| compound | method | volume [Å³ per atom] | experiment |
|---|---|---|---|
| L21 Ni2CuSn | rSCAN | 12.9 | volume = 13.05 Å³/atom (diffraction) |